DFT results

triclinic Na2H16SO12 (space group P-1) was studied in vdW-DF-C09, where its electron effective mass equals 0.53 m_e.
trigonal Hf3Zr2WN6 (space group P3m1) was studied in HSE06, where its average DOS within approximately ±0.4 eV of the Fermi level equals 0.254 states/eV per atom.
Within HSE06, tetragonal Mn5Ga2Ge (space group I-4m2) ((001) in-plane biaxial strain of +2%) (remark: not the ground state) is found to have a cell volume per atom of 16.9 A^3/atom.
Within PBEsol, rhombohedral RbK2Cu3Bi2 (space group R-3m) is found to have a single-crystal elastic constant C13 of 12.99 GPa, a single-crystal elastic constant C33 of 35.47 GPa, a single-crystal elastic constant C44 of 15.10 GPa, a Poisson's ratio (Voigt–Reuss–Hill average) of 0.267, a longitudinal sound velocity v_l (polycrystalline) of 2.525 km s⁻¹ and a polycrystalline transverse sound velocity of 1.424 km s⁻¹.
Within PBEsol, monoclinic CrTa4ZrB6 (space group P2/m) is found to have an average DOS within approximately ±0.4 eV of the Fermi level of 0.289 states/eV per atom, a Voigt–Reuss–Hill shear modulus of 153.2 GPa, a modulus of elasticity (Hill average) of 380.1 GPa, a Poisson's ratio (Voigt–Reuss–Hill average) of 0.240, a longitudinal sound velocity v_l (polycrystalline) of 6.375 km s⁻¹ and a polycrystalline transverse sound velocity of 3.727 km s⁻¹.
Within r2SCAN, Y2ZnSi (space group P4/mmm) (on the lattice of La2ZnSi) (remark: doubtful) is found to have an average DOS within approximately ±0.2 eV of the Fermi level of 0.527 states/eV per atom.
orthorhombic LaHfNO2 (space group Imma) (at 2.5 gigapascals) was studied in r2SCAN, where its density equals 8.868 g/cm^3, its average nearest-neighbor distance equals 2.137 angstrom and its d_min(Hf–any atom) equals 2.069 angstrom.
hexagonal Laves phase YOs2 ((0001)-plane biaxial strain: +3.6%, cell clamped out of plane) was studied in PBEsol, where its calculated VBM–CBM gap equals 0.00 eV. When unstrained YOs2 (P63/mmc) is measured, the band gap is 0 eV (a metal, no gap).
Within HSE06, monoclinic Pb5HgS6 (space group C2/m) ((001) in-plane biaxial strain of -1.6%) is found to have a calculated direct gap E_g,dir of 1.381 eV, an energy difference ΔE with respect to the unstrained lattice of 3.307 meV per atom and an average in-plane stress (tensile positive) of -1.254 GPa.
cubic WNi7 (space group Fm-3m) was studied in r2SCAN, where its average DOS within approximately ±0.2 eV of the Fermi level equals 0.852 states/eV per atom, its DOS spin polarization near E_F equals -43.86 % and its maximum spin magnetic moment on a single atom equals 0.882 μB.
tetragonal EuNiGa6 (space group P4/mmm) was studied in r2SCAN+SOC, where its average DOS within approximately ±0.2 eV of the Fermi level equals 0.390 states/eV per atom, its maximum spin magnetic moment on a single atom equals 6.444 μB and its largest orbital moment magnitude on any atom equals 0.274 μB.
Within rSCAN, elpasolite Cs2NaYBr6 ((001) in-plane biaxial strain of -0.8%) is found to have a calculated direct gap E_g,dir of 4.678 eV.
ScIr2Hf (space group Fm-3m) was studied in RPA@PBEsol (remark: doubtful: it includes the strain energy of another functional's geometry), where its heat of formation equals -0.98 eV/atom.
Within PBEsol, trigonal SrBi2O6 (space group P-31m) (at 7.5 gigapascals) is found to have a cell volume per atom of 14.7 A^3/atom. Measurements on SrBi2O6 (P-31m) at ambient pressure find a volume of 15.77 Å³/atom (diffraction).
Within r2SCAN, trigonal CoNi3Cu2 (space group P3m1) (uniaxially strained by +2.4% along [11-20], zero transverse strain) is found to have an average DOS within approximately ±0.2 eV of the Fermi level of 0.883 states/eV per atom, a DOS spin polarization near E_F of -65.59 % and a maximum spin magnetic moment on a single atom of 1.939 μB.
Tl2HgSnS4 (space group C2) (on the lattice of Cs2HgSnS4) was studied in M08-HX, where its calculated direct gap E_g,dir equals 4.682 eV.
trigonal Ti2SnSe6 (space group P-31m) (at 2 gigapascals) was studied in HSE06+D3(BJ), where its average DOS within approximately ±0.2 eV of the Fermi level equals 0.075 states/eV per atom.
Within optB88-vdW, wurtzite HgTe (space group P63mc) (using the CdTe cell parameters) is found to have a Voigt–Reuss–Hill shear modulus of 9.52 GPa, a modulus of elasticity (Hill average) of 26.47 GPa, a single-crystal elastic constant C11 of 53.08 GPa, a single-crystal elastic constant C12 of 37.35 GPa, a single-crystal elastic constant C13 of 28.94 GPa and a single-crystal elastic constant C33 of 65.90 GPa. Experimentally, unstrained HgTe (F-43m) has a shear modulus of 14.7 GPa and a Young's modulus of 39.4 GPa (290 K, Hill average from single-crystal stiffnesses).
Within r2SCAN, hexagonal ordered CdCuP0.5As0.5 (space group P-6m2) (using the Ca2Cu2PAs cell parameters) is found to have an average DOS within approximately ±0.2 eV of the Fermi level of 0.299 states/eV per atom.
orthorhombic MgZn5SiO8 (space group Immm) was studied in SevenNet-0 (machine-learned potential) (remark: without LO-TO splitting), where its top zone-centre optical mode equals 599 1/cm.
Within PBEsol+SOC, L12 Ni3Fe (space group Pm-3m) ((111) in-plane biaxial strain of +1.5%) is found to have a total magnetic moment per atom of 1.18 μB per atom. Measurements on unstrained Ni3Fe (Pm-3m) find a saturation moment per atom of 1.183 μB (magnetic induction).
trigonal B6P3NSb2 (space group P3m1) was studied in PBEsol, where its average DOS within approximately ±0.4 eV of the Fermi level equals 0.131 states/eV per atom.
Within HSE06+D3(BJ), triclinic C13H17Br2N5O2Pt (space group P-1) (remark: doubtful: the cell isn't fully relaxed) is found to have a calculated direct gap E_g,dir of 2.955 eV and a m_h* (harmonic average over directions) of 1.522 m_e.
Within MACE-MPA-0 (machine-learned potential), Ru7Ga3 (space group C2/m) (remark: without LO-TO splitting) is found to have a top zone-centre optical mode of 219 1/cm.